r2SCAN gives trigonal ScHf3Zn8 (P3m1, trigonal) a lattice constant a of 5.186 Å and a length of lattice vector c of 8.331 Å. WC predicts that the monoclinic Au4Ag5In(100) surface (C2/m, monoclinic) (21.7 Å film) (remark: doubtful) has a DOS near EF (about ±0.2 eV) of 0.251 states/eV per atom. r2SCAN predicts that rhombohedral Co3Al4 (R3m, rhombohedral) (remark: doubtful) has a volume per atom of 13.1 Å³/atom. MACE-MPA-0 (machine-learned potential) predicts that the tetragonal SrAg3Ga(100) surface (I4mm, tetragonal) (7.0 Å film) has a surface formation energy of 0.63 J/m^2. rVV10 gives a nanosheet of monoclinic C3N2H4I (C2/m, monoclinic) (1 layer) a calculated bandgap of 2.35 eV. BEEF-vdW gives the tetragonal Ti2TaZn(110) surface (P4/mmm, tetragonal) (4.5 Å film) a DOS near EF (about ±0.2 eV) of 1.327 states/eV per atom. r2SCAN gives the orthorhombic In5PAsSb3(010) surface (Imm2, orthorhombic) (6.7 Å film) an electron affinity χ of 4.42 eV. PBEsol predicts that a neutral lanthanum-site vacancy in hexagonal lanthanum bromide (24-atom cell) has a calculated widest DOS gap near the Fermi level EF of 2.937 eV and a calculated energy of the lowest unoccupied state relative to the highest occupied state of 0.000 eV. In experiments on undoped LaBr3 (P63/m), the band gap is 5.9 eV.